Computed values

- trigonal Hf<sub>4</sub>ZrSe<sub>6</sub>Te<sub>4</sub> [P3m1, #156], neutral Se<sub>i</sub>, 45-atom cell: r²SCAN+D3(BJ) maximum atomic displacement in the host lattice 2.377 Å
- orthorhombic V<sub>2</sub>Zn<sub>3</sub>HgGa<sub>2</sub> [Fmmm, #69]: PBEsol density of states N(E) averaged over approximately E<sub>F</sub> ± 0.4 eV 0.524 states/eV per atom, Voigt–Reuss–Hill shear modulus 71.90 GPa, Young's modulus (Voigt–Reuss–Hill average) 182.6 GPa, highest Gamma-point phonon wavenumber of the calculated cell 284.8 1/cm, ΔH<sub>mix</sub> relative to VZn<sub>2</sub>Ga (P4/mmm) and VHg<sub>2</sub>Ga (P4/mmm) 31.43 meV per atom, ν<sub>H</sub> 0.270
- VPtSe3Te [Pm]: HSE03 magnetic moment per atom 0.17 Bohr magnetons per atom
- tetragonal Nb<sub>3</sub>Ru<sub>4</sub>Cu [I4/mmm, #139], (100) slab, 8.8 Å film: HISS computed band-gap energy 0.00 eV
- Ni4AuZn3 [Pmma]: OFR2 density of states N(E) averaged over approximately E<sub>F</sub> ± 0.4 eV 0.621 states/eV per atom
- monoclinic La<sub>3</sub>InO<sub>3</sub> [C2/m, #12], neutral V<sub>La</sub> (site 1 of 3), 28-atom cell: HSE06 (remark: doubtful) density of states N(E) averaged over approximately E<sub>F</sub> ± 0.4 eV 0.268 states/eV per atom
- monoclinic GeSiC<sub>3</sub> [Cm, #8], neutral V<sub>C</sub> (site 3 of 6), 30-atom cell: LDA density of states N(E) averaged over approximately E<sub>F</sub> ± 0.4 eV 0.139 states/eV per atom
- trigonal CuGaTe<sub>2</sub> [P3m1, #156], (11-20) slab, 8.5 Å film: LDA electron affinity (EA) 4.38 eV
- trigonal InGa<sub>2</sub>PAs<sub>2</sub> [P3m1, #156], neutral V<sub>In</sub> (site 1 of 2), 36-atom cell, from the pure elements: SCAN+rVV10 (remark: doubtful: it includes the strain energy of another functional's geometry) E<sub>f</sub> 2.39 eV
- tetragonal CoPd<sub>8</sub> [I4/mmm, #139]: EAM (force field) cell volume per atom 14.4 Å3/atom
- tetragonal Zr<sub>2</sub>PdGe<sub>2</sub> [P4/mbm, #127], neutral B<sub>i</sub>, 30-atom cell: r2SCAN maximum atomic displacement in the host lattice 0.185 Å
- hexagonal Zr<sub>5</sub>RuSb<sub>3</sub> [P6<sub>3</sub>/mcm, #193], Pb<sub>Sb</sub>, 1 in 12: HSE06 density of states N(E) averaged over approximately E<sub>F</sub> ± 0.4 eV 0.524 states/eV per atom
- tetragonal LaPtBN [P4/nmm, #129]: PET-OMAD-S (machine-learned potential) incompressibility 156 GPa
- Hf3ZrSSe7 [P3m1], Sb substituting for Se (site 7 of 7), 1 in 21: rVV10 computed highest occupied to lowest unoccupied eigenvalue gap 0.000 eV
- monoclinic Y<sub>2</sub>PtSi [P2<sub>1</sub>/m, #11], (001) slab, 14.6 Å film: HSE06 work function Φ 2.28 eV
- cubic perovskite SrFeO<sub>3</sub> [Pm-3m, #221]: WC magnetic moment per atom 0.69 Bohr magnetons per atom [experimental value: saturation moment per atom = 0.7 μB (in a saturating field, 4 K, pulsed-field magnetization along [111])]
- rhombohedral Hf<sub>3</sub>ZrSe<sub>4</sub>H<sub>8</sub> [R3m, #160]: WC cell volume per atom 11.8 Å3/atom
- tetragonal ThFe<sub>2</sub>Ge<sub>2</sub> [I4/mmm, #139], (101) slab, 7.5 Å film: rVV10 (remark: doubtful: it includes the strain energy of another functional's geometry) surface formation energy 1.86 J m⁻²
- AgCu [R-3m], (11-20) surface, 4.1 Å film: PBEsol surface formation energy 1.36 J m⁻²
- monoclinic Ga<sub>5</sub>AlP<sub>2</sub>As<sub>4</sub> [Cm, #8]: r2SCAN density 4.655 g/cm3, average distance from each atom to its closest neighbor 2.400 Å, lattice constant a 17.25 Å, unit-cell parameter b 3.957 Å, unit-cell edge length c 7.918 Å, β (conventional cell) 103.3 °
- MgLa2 [Cmcm], (001) surface, 11.4 Å film: SCAN+rVV10 (remark: doubtful: the cells may differ in a second way, such as a distortion that only some of them made, so their differences needn't come from the stated change) work function Φ 3.24 eV
- monoclinic RbAgO<sub>2</sub> [C2/c, #15], (100) slab, 16.3 Å film: r²SCAN+D3(BJ) ionization energy 5.34 eV
- Zn2Sn2P3Sb [C2], Li substituting for Zn, 25% Li: HSE06 computed maximum gap around the Fermi energy 0.976 eV, computed highest occupied to lowest unoccupied eigenvalue gap 0.000 eV
- orthorhombic ZrIr<sub>2</sub>Si [Cmcm, #63], (001) slab, 6.9 Å film: r2SCAN average distance from each atom to its closest neighbor 2.392 Å, separation of the film's two opposite outermost atomic planes 5.860 Å, smallest interatomic separation 2.263 Å
- Au4InGa2 [R-3m], (10-11) surface, 10.9 Å film: HSE06 (remark: doubtful: it includes the strain energy of another functional's geometry) surface formation energy 0.50 J m⁻²
- orthorhombic WTiO<sub>4</sub> [P2<sub>1</sub>2<sub>1</sub>2, #18], (100) slab, 7.0 Å film: PBEsol work function Φ 5.16 eV
- tetragonal PtCu<sub>6</sub> [I4/mmm, #139]: PET-OMat-S (machine-learned potential) formation energy -0.04 eV per atom
- trigonal Co<sub>2</sub>AgCu<sub>2</sub> [P3m1, #156], Zn<sub>Co</sub> (site 4 of 4), 8.33% Zn: r2SCAN density of states N(E) averaged over approximately E<sub>F</sub> ± 0.4 eV 0.529 states/eV per atom, spin polarization around the Fermi energy -46.72 %, total spin moment per cell 19.64 μB, largest local magnetic moment (spin contribution) 1.880 μB
- orthorhombic ScZnCrO<sub>4</sub> [Imma, #74], neutral Zn<sub>Cr</sub>, 28-atom cell: PBEsol (remark: doubtful: the moment doesn't fit the electron count, so bands are partly filled on this k-mesh) total spin moment per cell 2.653 μB, largest local magnetic moment (spin contribution) 2.279 μB
- 2H-CuAlO<sub>2</sub>, Ru<sub>Al</sub>, 12.5% Ru: AM05 total spin moment per cell 1 μB, largest local magnetic moment (spin contribution) 0.729 μB
- trigonal RbCdInI<sub>6</sub> [P312, #149]: PBEsol Θ<sub>D</sub> (elastic) 86.96 K
- rhombohedral Ti<sub>7</sub>VCN<sub>7</sub> [R3m, #160]: PBEsol density of states N(E) averaged over approximately E<sub>F</sub> ± 0.4 eV 0.427 states/eV per atom